Computed values

Calculations on ZrMgN2 in I41/amd, No. 141 ((001)-plane biaxial strain: -3%, cell clamped out of plane) with PBEsol yield a calculated energy gap of 0.43 eV.
With LDA, we obtain for Mg3RbKGeP4 in P2, No. 3 (under uniaxial strain of -1.2% in the [001] direction) a strain-induced change in total energy of 0.375 meV atom⁻¹ and a longitudinal stress in uniaxial tension (+) or compression (−) of -0.424 GPa.
With PBEsol, we obtain for SnY2La in P4mm, No. 99 a B0 of 51 GPa.
Calculations on CoZrGe2 in P4/nmm, No. 129 with MACE-MPA-0 (machine-learned potential) yield a Hill shear modulus of 78.17 GPa, a polycrystalline Young's modulus (Hill) of 195.8 GPa, an elastic stiffness coefficient c11 of 219.6 GPa, an elastic stiffness coefficient c12 of 86.62 GPa, an elastic stiffness coefficient c13 of 100.6 GPa and an elastic stiffness coefficient c33 of 176.1 GPa.
Calculations on Sn2OFI in Cmme, No. 67 with PBEsol yield a B0 of 41 GPa.
Calculations on LaPtAs in P63/mmc with PBEsol yield a B0 of 113 GPa.
Calculations on ZrPb2CGe2 in I-4m2 with GAM yield an E_form of 1.00 eV per atom.
With PBEsol, we obtain for CoPt2Ni in P4/mmm a cell volume per atom of 12.9 Å³ per atom.
With r2SCAN, we obtain for Zn3Ca2SSe4 in R3m, No. 160 (remark: without LO-TO splitting) a highest optical phonon frequency at Γ of 324 cm⁻¹.
Calculations on ZnHg2Mg3Te6 in P3m1, No. 156 with PBEsol (remark: doubtful: the gap is so narrow that the bands may be inverted) yield a harmonic average of the effective mass of holes over crystal directions of 0.095 m_0.
Calculations on AlZnPdRh in P4mm, No. 99 with PET-OMat-S (machine-learned potential) yield a B0 of 158 GPa.
Calculations on low-cristobalite aluminium orthophosphate in C2221, No. 20 with GAM yield a cell volume per atom of 15.2 Å³ per atom. In the lab, AlPO4 (P3121) shows a volume of 12.86 Å³/atom (diffraction).
Calculations on Lu2O2Te in P-3m1, No. 164 (biaxially strained by -0.5% in the (10-10) plane) with r²SCAN+D4 yield a cell volume per atom of 17.6 Å³ per atom.
Calculations on α-hexaboron monoxide (P = 2 GPa) with PET-MAD-S 1.6 (machine-learned potential) yield a cell volume per atom of 7.2 Å³ per atom. As measured, B6O (R-3m) at ambient pressure has a volume of 7.37 Å³/atom (diffraction).
With PET-OMAD-S (machine-learned potential), we obtain for InZnAsTe in R3m, No. 160 a cell volume per atom of 28.2 Å³ per atom.
Calculations on CaPtAs2O8 in C2/m with r2SCAN yield a calculated energy gap of 1.92 eV.